DFT results

[PBE] ordered Hf₀.₅Zr₀.₅O₂ (space group No. 4) (remark: doubtful): directionally averaged hole effective mass (harmonic mean) = 2.442 m₀
[PET-OMat-S (machine-learned potential)] ferroelectric LiNbO3 (space group R3c), -1.5% biaxial strain in the (10-10) plane, other dimensions held: strain energy per atom = 4.214 meV/atom, ⟨σ∥⟩ (tension positive) = -4.229 GPa
[optB88-vdW] Hf2CSi (space group R-3m), at 4 GPa: volume = 15 Å^3/atom
[r2SCAN] α-Ti₃C₂Si: DOS within ~0.4 eV of EF = 0.294 states/eV per atom
[LDA] ScIn₂Bi₂As (space group No. 187): volume = 34 Å^3/atom
[PBE] InNa₇O₄ (space group No. 10): volume = 22 Å^3/atom
[r2SCAN+rVV10] HfTi2NbSi8 (space group Amm2), +4.5% biaxial strain in the (001) plane, other dimensions held: DOS within ~0.4 eV of EF = 0.350 states/eV per atom
[LDA] Pb₂HgI₆ (space group No. 156): theoretical E_gap = 1.3 eV
[PW91] PbSn4Se5 (space group I4/mmm) (remark: doubtful: it includes the strain energy of another functional's geometry): formation energy from the elements = -0.5 eV per atom
[revPBE] CoNiSi (space group P63/mmc), on the lattice of PdNiSi: D(EF) = 0.855 states/eV per atom, spin polarization P close to the Fermi level = -37.17 %, maximum local spin moment = 1.118 Bohr magnetons
[HSE06] TiSeTe, sheet, in the unit cell of MoSeTe: theoretical E_gap = 0.0 eV
[PET-OMAD-S (machine-learned potential)] MoCu (space group No. 123): lowest ω_opt(Γ) (< 0 if imaginary) = 153.8 1/cm
[GFN1-xTB (tight binding)] ordered In₀.₂₅Ga₀.₇₅P (space group No. 156): volume = 23 Å^3/atom
[LDA] TaW₄ (space group No. 12): formation energy from the elements = -0.1 eV per atom
[SevenNet-0 (machine-learned potential)] Cu₂FeSn (space group No. 38), under 4 GPa: volume = 14 Å^3/atom
[LDA] fluorite-type CoSi2 (space group Fm-3m): C44 = 96.39 GPa, isotropic Poisson ratio (VRH) = 0.333, longitudinal wave speed cL in a polycrystal = 7.659 km s⁻¹, transverse sound velocity vt of the polycrystalline aggregate = 3.834 km s⁻¹, θD from elastic constants = 554.5 K; vs measured: C44 84 GPa (single crystal, 298 K, ultrasonic), Debye temperature 520 K (calorimetric, low-temperature specific heat)
[PET-OMat-S+D3(BJ) (machine-learned potential)] Ge5SiN8 (space group R-3m), +2% biaxial strain in the (0001) plane: strain energy per atom = 13.62 meV/atom, ⟨σ∥⟩ (tension positive) = 10.63 GPa
[PBE] In3Cu5O4 (space group Pm): formation energy from the elements = -0.4 eV per atom
[HSE06] Sc₂InAlO₆ (space group No. 146), under biaxial strain of -2% in the (0001) plane: theoretical lowest direct bandgap = 5.900 eV
[PBE] ordered Si₀.₅Ge₀.₂₅Sn₀.₂₅ (space group No. 115), under uniaxial strain of -1.6% in the [110] direction: average transverse strain = 0.458 %
[PBEsol] Fe₃CoPt₃Ni₅ (space group No. 47): magnetization M = 1.2 μB per atom
[r2SCAN] Cu₂Se (space group No. 224): volume = 23 Å^3/atom; vs measured: Cu2Se (F-43m): volume 16.60 Å³/atom (diffraction)
[PBE] Hf₂Ag (space group No. 139), under 3 GPa: DOS within ~0.2 eV of EF = 0.407 states/eV per atom, Fermi-surface average of vF = 4.791 10⁵ m/s
[PBE] ZrSiO₄ (space group No. 3), in the unit cell of TiSiO₄: theoretical E_gap = 5.0 eV; vs measured: unstrained ZrSiO4 (phase not stated): band gap 6.5 eV (approximate)
[PBE] SiGeN2O (space group Cc) (remark: doubtful): directionally averaged hole effective mass (harmonic mean) = 5.601 m₀
[GFN1-xTB (tight binding)] ordered AlP₀.₅As₀.₅ (space group No. 160), under biaxial strain of +1.2% in the (0001) plane: volume = 22 Å^3/atom
[PET-MAD-S 1.6+D3(BJ) (machine-learned potential)] Zr₂HfTiO₈ (space group No. 71), under biaxial strain of -1.6% in the (001) plane: volume = 12 Å^3/atom
[PBEsol] Cu₃NbS₄ (space group No. 215), in the unit cell of Cu₃VS₄: lowest ω_opt(Γ) (< 0 if imaginary) = 89.52 1/cm, mean clamped-ion dielectric constant = 7.288, orientationally averaged refractive index in the long-wavelength limit = 2.700, signed birefringence (nε − nω) = 0.000
[PBE] CsAuAgCl₃ (space group No. 40): volume = 35 Å^3/atom
[MACE-MPA-0 (machine-learned potential)] Na₂LaNdO₄ (space group No. 119), under uniaxial strain of +2% in the [110] direction: volume = 16 Å^3/atom
[PET-OMAD-S (machine-learned potential)] BaAlSi (space group No. 187), under biaxial strain of -0.5% in the (0001) plane (remark: without LO-TO splitting): highest Γ-point phonon frequency = 413 1/cm
[PBEsol] Ni2In-type Cu₂In: volume = 15 Å^3/atom